## Ga4SnO8 (C2/m), temperature: 300
Boltzmann equation in the hybrid HSE06 results
average κL at 300 K (HSE06, BTE): 13.09 W/m·K
smallest principal value of the lattice thermal conductivity tensor at 300 K (HSE06): 8.18 W/m·K
lattice thermal conductivity anisotropy κ_max/κ_min at 300 K (HSE06): 2.4
average frequency-normalised phonon broadening at 300 K at the HSE06 level: 1.4 %
relative coherence contribution to the lattice thermal conductivity at 300 K (BTE, HSE06): 2.74 %

## tetragonal Zn₂AuInSn₂Te₈ (P-4), temperature: 600, bands: hse06, carriers: electrons, doping: 19
strained cells' levels (r2SCAN, without spin-orbit coupling) results
deformation potential constant E1 for electrons: 1.2 eV

## InSe3 (P1)
r2SCAN+rVV10 results
volume per atom: 29.0 A^3/atom

## cubic Pa₃Ge (Pm-3m)
GGA-PBEsol results
total magnetic moment per atom: 0.00 Bohr magnetons per atom

## BeGa2O4 (P21/m), temperature: 300
Boltzmann equation in r2SCAN results
isotropic average of the lattice thermal conductivity tensor at 300 K (Boltzmann transport, r2SCAN meta-GGA): 21.41 W/m·K
κ_lat along the lowest-conductivity axis (T = 300 K, BTE, r²SCAN): 13.41 W/m·K
anisotropy factor κ_lat(max)/κ_lat(min) at T = 300 K from the BTE with the r2SCAN meta-GGA: 2.63
average frequency-normalised phonon linewidth at 300 K (Boltzmann transport, r2SCAN): 0.86 %
proportion of κL due to wave-like phonon tunnelling at 300 K (Boltzmann equation, r2SCAN): 1.24 %

## cubic NiIr₃(211) surface (Pm-3m)
r²SCAN results
work function φ: 5.15 eV

## orthorhombic C₄H₁₁NBr₂(001) surface (Pnma)
r2SCAN+rVV10 results
surface energy per unit area: 0.17 J/m²

## Sc3NiH4 (P4/mmm)
r²SCAN results
density: 3.83 g/cm³
energy above the convex hull of competing phases: 39 meV/atom
atomisation energy per atom: 3.90 eV/atom
total DOS at the Fermi energy: 0.34 per eV per atom

## BiBO3 (R-3c)
BSE on r2SCAN results
X-ray linear dichroism (XLD) at the oxygen K edge: 1.56 Mb
energy of the first O K-edge peak below the conduction band minimum (BSE): 0.4 eV

## cubic Ba₂PtTe (Fm-3m), temperature: 600, bands: hse06, carriers: electrons, doping: 19
perturbation theory (r2SCAN) results
electronic relative permittivity εel provided to AMSET: 11.3

## triclinic Rb₂GeH₂ (P-1)
r²SCAN results
remark: the magnetic order is undecided
total magnetic moment per atom: 0.04 Bohr magnetons per atom

## hexagonal Cu₃Ta₇O₁₉ (P6₃/m)
r2SCANh results
low-frequency dielectric constant: 48.7

## orthorhombic Ba₂CdTe₃ (Pnma), temperature: 300
Boltzmann equation in r2SCAN+rVV10 results
isotropic average of the lattice thermal conductivity tensor at 300 K (Boltzmann transport, r2SCAN meta-GGA): 1.03 W/m·K
κ_lat along the lowest-conductivity axis (T = 300 K, BTE, r²SCAN): 0.78 W/m·K
anisotropy factor κ_lat(max)/κ_lat(min) at T = 300 K from the BTE with the r2SCAN meta-GGA: 1.75
mean fractional phonon linewidth ⟨Γ/ω⟩ at T = 300 K from vdW-corrected r²SCAN: 2.1 %
coherence fraction κC/(κP + κC) at 300 K in vdW-corrected r2SCAN: 14 %

## orpiment (As2S3) (P21/c)
DD-r2SCANH with spin-orbit coupling results
calculated band gap: 2.95 eV
observed: band gap 2.5 eV (monoclinic)

## orthorhombic MgPd₂PtAl₂ (Pmc2₁)
r²SCAN results
width of the spectral range with hyperbolic behavior: 0.00 eV
C* (CIE L*C*h): 21
CIE 1976 lightness (L*): 78
CIELAB a*: 11
CIELAB b*: 18
lowest plasma energy ħω_p over all polarisations: 5.58 eV

## Nb4SiSb2 (I4/mcm)
r²SCAN results
volume per atom: 19.2 A^3/atom

## cubic Ba₂MnTiO₆ (Fm-3m)
r2SCAN+U results
calculated band gap: 1.74 eV

## Sc3PtAu2Si2Sb (Imm2)
r²SCAN results
density: 8.26 g/cm³
energy above the convex hull of competing phases: 48 meV/atom
atomisation energy per atom: 4.98 eV/atom

## trigonal Ag₂Sn(10-10) surface (P-3m1)
r2SCAN+rVV10 results
work function φ: 4.35 eV

## AuHgCd2 (I4/mmm)
r²SCAN results
formation energy from the elements: -0.07 eV/atom

## Al4Ge3O12 (Pnma)
HSE results
formation energy from the elements: -2.37 eV/atom

## hexagonal Cu₃TiTa₃O₁₁ (P6₃22)
r2SCAN+U results
calculated minimum direct band gap: 1.67 eV

## zinc-blende boron nitride
r²SCAN results
volume per atom: 5.9 A^3/atom
observed: volume 5.91 Å³/atom (diffraction)

## trigonal Y₂NBrF (P-3m1)
rev-vdW-DF2 results
volume per atom: 18.1 A^3/atom

## Ni2Be2P (P-3m1), (02-21) surface, no spin
r²SCAN results
surface energy per unit area: 1.02 J/m²

## triclinic BaLa₂Th(BO₃)₄(110) surface (P-1)
r²SCAN results
ionization energy: 5.88 eV

## trigonal InGe₂Se (P-3m1)
HSE06+D3 results
volume per atom: 25.3 A^3/atom

## rhombohedral BiAsTe₂S(0001) surface (R3m)
r2SCAN+rVV10 results
surface energy per unit area: 0.20 J/m²

## orthorhombic YGeTe₃ (Cmc2₁)
HSE results
calculated minimum direct band gap: 1.60 eV

## ZnAl2SnSb4 (I-4)
r²SCAN results
formation energy from the elements: -0.18 eV/atom

## tetragonal Ba₃Cu₂Sn₂Se₈ (I-42d)
HSE results
calculated minimum direct band gap: 2.14 eV
density: 5.25 g/cm³
energy above the convex hull of competing phases: 17 meV/atom

## monoclinic HfSnS₃ (P2₁/c)
r2SCAN+rVV10 results
total magnetic moment per atom: 0.00 Bohr magnetons per atom